DFT results

1. Cu2 Pt1 Rh1 (I-4m2, #119): revPBE magnetic moment per atom 0.1 Bohr magnetons per atom
2. rhombohedral double perovskite Ba2LaIrO6: GGA-PBEsol magnetic moment per atom 0.2 Bohr magnetons per atom
3. Al2 Co1 Ni1 (P4/mmm, #123): GGA-PBE magnetic moment per atom 0.1 Bohr magnetons per atom
4. VF2 (Fm-3m): LDA magnetic moment per atom 1.0 Bohr magnetons per atom
5. Br6 Fe1 Mg2 (Fm-3m, #225): r²SCAN magnetic moment per atom 0.5 Bohr magnetons per atom
6. N3 V1 Zr2 (I4/mmm, #139), on the lattice of HfZr2N3: GGA-PBEsol magnetic moment per atom 0.2 Bohr magnetons per atom
7. Al1 Ru3 (Fm-3m, #225): LDA magnetic moment per atom 0.0 Bohr magnetons per atom
8. NaTiSe2 (R-3m): GGA-PBEsol magnetic moment per atom 0.1 Bohr magnetons per atom
9. Ni1 Ta3 (Pm-3m, #221), on the lattice of Mo3Ni: GGA-PBE magnetic moment per atom 0.0 Bohr magnetons per atom
10. ScNiSb (F-43m), on the lattice of LuNiSb: HSE magnetic moment per atom 0.0 Bohr magnetons per atom
11. CrPb2 (P6222): HSEsol magnetic moment per atom 1.5 Bohr magnetons per atom
12. Al1 Co1 (Pm-3m, #221), on the lattice of IrAl: LDA magnetic moment per atom 0.0 Bohr magnetons per atom
13. Co3NiAl4 (Im-3m): GGA-PBE magnetic moment per atom 0.1 Bohr magnetons per atom
14. MgNiBi (F-43m), on the lattice of MgNiSb: LDA magnetic moment per atom 0.0 Bohr magnetons per atom
15. CoCuAl2 (Fm-3m), on the lattice of RhCuAl2: GGA-PBE magnetic moment per atom 0.1 Bohr magnetons per atom
16. Al1 Cu2 Mo1 (F-43m, #216): GGA-PBEsol magnetic moment per atom 0.3 Bohr magnetons per atom
17. Hf1 N4 V3 (P4/mmm, #123), on the lattice of HfTi3N4: GGA-PBE (remark: doubtful) magnetic moment per atom 0.2 Bohr magnetons per atom
18. TiAl3-type VPt3: GGA-PBEsol magnetic moment per atom 0.1 Bohr magnetons per atom [expt.: saturation moment per atom = 0.025 μB (4.2 K, high-field magnetization to 150 kOe)]
19. Ag1 Pt2 Ti1 (P-6m2, #187), on the lattice of TiAgAl2: vdW-DF2 magnetic moment per atom 0.1 Bohr magnetons per atom
20. Al1 Co1 Ir1 Ti1 (P4mm, #99): LDA (VWN) (remark: doubtful) magnetic moment per atom 0.0 Bohr magnetons per atom
21. Cu2 Ta1 Ti1 (P4/mmm, #123), on the lattice of TiTaRu2: GGA-PBE magnetic moment per atom 0.1 Bohr magnetons per atom